DFT results

K2FeAuCl6 (P2_1/c) by r2SCAN+rVV10 -> ΔEf -1.4 eV per atom
AlGe2 (P4_2/ncm) by DFT-r2SCAN -> ΔEf 0.2 eV per atom
CaCoF4 (P2/c) by PBE+U -> ΔEf -3.3 eV per atom
Li2PtSi3 (P6_3/mmc) by DFT-r2SCAN -> ΔEf -0.5 eV per atom
SiO2 (Ima2) by r2SCAN0 -> ΔEf -3.1 eV per atom [measured: SiO2 (amorphous, vitreous): formation enthalpy = -903.49 kJ/mol (298 K)]
Yb2Al3Sn3 (Cmmm) by DFT-r2SCAN -> ΔEf -0.4 eV per atom
Se (P-3m1) by DFT-PBE -> ΔEf 0.2 eV per atom [measured: Se (P21/c): formation enthalpy = 2.151 kJ/mol (0 K, evaluated calorimetry)]
CaHfO3 (Cmcm) by r2SCANh -> ΔEf -3.6 eV per atom [measured: CaHfO3 (Pnma): formation enthalpy = -433 kcal/mol (298 K)]
LaPtAs2 (Pnma) by DFT-r2SCAN -> ΔEf -1.0 eV per atom
AgNbSe2 (P63/mmc) by DFT-r2SCAN -> ΔEf -0.6 eV per atom
Mn4Pd6Hg5B4 (Immm) by DFT-r2SCAN -> ΔEf -0.3 eV per atom
Y6Co2Sn (Immm) by DFT-r2SCAN -> ΔEf -0.3 eV per atom
RhPd2Pt2Zn5 (R-3m), without spin polarization by DFT-r2SCAN -> ΔEf -0.6 eV per atom
Ce2Mg15Ni2 (Cmmm) by DFT-r2SCAN -> ΔEf -0.1 eV per atom
YPdGa (Pnma) by DFT-r2SCAN -> ΔEf -0.9 eV per atom
NaAgHgO2 (Cc) by r2SCAN+rVV10 -> ΔEf -0.7 eV per atom
TlC3F (P-3m1) by r2SCAN+rVV10 -> ΔEf -0.7 eV per atom
KMn4NCl6 (Pm) by r2SCAN+U -> ΔEf -1.5 eV per atom
Mg2GeTeBr4 (P3m1) by r2SCAN+rVV10 -> ΔEf -1.3 eV per atom
Ta2MoSe6 (Cm) by r2SCAN+rVV10 -> ΔEf -0.9 eV per atom
NaBe2(BO3)F2 (R32) by r2SCAN+rVV10 -> ΔEf -3.0 eV per atom
VBe12 (I4/mmm) by DFT-PBE -> ΔEf -0.1 eV per atom
RbWCl4 (P4/mmm) by r2SCAN+U+rVV10 -> ΔEf -1.3 eV per atom
HfRu7B (Pmma) by DFT-r2SCAN -> ΔEf 0.0 eV per atom